First-principles data

MACE-MPA-0 (machine-learned potential) predicts that RuCoSi2 [P4/mmm] has an average volume per atom of 11.6 Å³/atom.
optB88-vdW predicts that Ba2ZrTiO6 [Fm-3m] has an average volume per atom of 13.9 Å³/atom.
LDA gives CdZn5S2O4 [P3m1] an average volume per atom of 14.2 Å³/atom.
PBEsol predicts that Sc6AlIn3N10 [Pm] has an average volume per atom of 11.3 Å³/atom.
PET-OMAD-S (machine-learned potential) gives GaAl5As5P [Pm] an average volume per atom of 22.4 Å³/atom.
non-SCC DFTB (tight binding) predicts that SiO2 (silicon(IV) oxide) [Pna2_1] has an average volume per atom of 13.9 Å³/atom. Experiment gives SiO2 (P3221) a volume of 12.57 Å³/atom (diffraction).
PET-OMAD-S (machine-learned potential) predicts that wurtzite SiGe [P6_3mc] has an average volume per atom of 21.2 Å³/atom.
LDA predicts that Sn6SiGeO16 [Pmmm] has an average volume per atom of 11.0 Å³/atom.